DFT results

## ZrN [P6<sub>3</sub>/mmc, no. 194], +1.6% isotropic strain within the (0001) plane
optB88-vdW results
volume per atom: 12.5 Å³ per atom
expt.: unstrained ZrN (Fm-3m): volume = 11.99 Å³/atom (diffraction)

## TaNbN<sub>2</sub> [P-6, no. 174]
PET-OMat-S (machine-learned potential) results
frequency of the lowest Γ-point optical mode (negative values denote imaginary frequencies): 157.7 cm-1

## Zn<sub>2</sub>SeTe [P3m1, no. 156]
PBE results
frequency of the lowest Γ-point optical mode (negative values denote imaginary frequencies): 44.86 cm-1

## NbAs2 [C2/m]
r2SCAN results
lattice parameter a: 9.372 Å
b: 3.414 Å
unit cell dimension c: 7.837 Å
density: 7.386 g/cm^3
nearest-neighbor distance averaged over all atoms: 2.609 Å
lattice angle β of the conventional cell: 119.5 °
expt.: a = 9.356, c = 7.797 Å (monoclinic C12/m1, powder XRD, on the paper's own axes), density = 7.41 g/cm³ (monoclinic)

## WMo<sub>3</sub>Te<sub>8</sub> [Imm2, no. 44], under uniaxial strain of -0.5% in the [100] direction
rev-vdW-DF2 results
E<sub>strain</sub>: 0.261 meV/atom
uniaxial stress (+ tensile, − compressive): -0.605 GPa

## NiTeO<sub>4</sub> [P2<sub>1</sub>/c, no. 14]
PBE+U results
computed k-mesh bandgap (can be wider than the actual bandgap, values under 0.1 eV given as 0): 1.01 eV

## La<sub>3</sub>YSc<sub>4</sub>O<sub>12</sub> [Im-3m, no. 229]
PBEsol results
hole effective mass (harmonic mean over directions): 0.700 m_e

## KLiNb<sub>2</sub>O<sub>6</sub> [R3, no. 146]
mBJ results
hole effective mass (harmonic mean over directions): 1.984 m_e

## Bi<sub>2</sub>InSbSe<sub>6</sub>, two-dimensional crystal
PBEsol results
hole effective mass (harmonic mean over directions): 0.820 m_e

## 3C-SiC, +3% [110] uniaxial strain, lateral dimensions fixed
r2SCAN results
E<sub>strain</sub>: 13.89 meV/atom
uniaxial stress (+ tensile, − compressive): 14.64 GPa

## PbIrPAs [P3m1, no. 156]
LAK results
electronic density of states near the Fermi level (within about 0.2 eV): 0.381 states/eV per atom
avg. Fermi velocity v<sub>F</sub>: 6.899 10⁵ m/s

## rock-salt NaI, +0.5% isotropic strain within the (111) plane
PBE0 results
computed minimum vertical band gap: 5.404 eV
expt.: unstrained NaI (Fm-3m): band gap = 5.9 eV (at an uncertain temperature)